DFT results

rev-vdW-DF2 gives Sn2ZrS5Se [P3m1] (on the lattice of Sn2PtS5Se) an average nearest-neighbor distance of 2.588 Å and an average of the 6 shortest interatomic distances from the Zr site of 2.565 Å. LDA gives GeN<sub>4</sub>Si<sub>2</sub> [Cc] (biaxial ε<sub>∥</sub> = -0.75%, (001) plane) an electron effective mass m* of 0.78 m₀. Measurements on unstrained SiO2 (P42/mnm) find an optical gap of 8.75 eV (single crystal, 290 K, optical absorption threshold). GGA-PBE predicts that alpha-cristobalite silica [P4<sub>1</sub>2<sub>1</sub>2] (biaxial ε<sub>∥</sub> = +2.4%, (001) plane) has a theoretical direct gap E<sub>g</sub>,dir of 5.392 eV. PET-OMat-S (machine-learned potential) gives VN [P63/mmc] a softest optical mode frequency at q = 0 (negative if unstable) of 255.1 1/cm. In experiments on Zr (P63/mmc), the volume is 23.28 Å³/atom (diffraction). GGA-PBEsol gives hexagonal close-packed zirconium an average volume per atom of 22 Å3/atom. PET-MAD-S 1.6 (machine-learned potential) gives ordered Ba<sub>0.5</sub>Ca<sub>0.5</sub>CdSi [Pmm2] an average volume per atom of 27 Å3/atom. r²SCAN predicts that GeSb<sub>2</sub>Se<sub>2</sub>Te<sub>2</sub> [R-3m] (biaxial ε<sub>∥</sub> = -3%, (0001) plane) has a D(E) averaged from about 0.2 eV below to about 0.2 eV above E<sub>F</sub> of 0.205 states/eV per atom, an E(ε) − E(0) of 10.21 meV per atom and an average in-plane stress (σ<sub>xx</sub> + σ<sub>yy</sub>)/2 (tensile > 0) of -1.820 GPa. GGA-PBEsol predicts that AsInNi<sub>6</sub> [P4/mmm] (biaxial ε<sub>∥</sub> = +1.2%, (100) plane) has an average volume per atom of 12 Å3/atom. r²SCAN predicts that CuNbO<sub>3</sub> [R3c] has an electron effective mass m* of 0.94 m₀. GGA-PBEsol predicts that ordered Cd<sub>0.875</sub>Hg<sub>0.125</sub>S [Cm] has an average of the 4 shortest interatomic distances from the S site of 2.529 Å. GGA-PBEsol predicts that Fe<sub>2</sub>O<sub>9</sub>Se<sub>3</sub> [P6<sub>3</sub>/m] (remark: not the ground state; doubtful) has an orientationally averaged effective hole mass (harmonic average) of 3.439 m₀. GGA-PBE predicts that CaO<sub>3</sub>Os [I4/mcm] has a D(E) averaged from about 0.2 eV below to about 0.2 eV above E<sub>F</sub> of 0.572 states/eV per atom.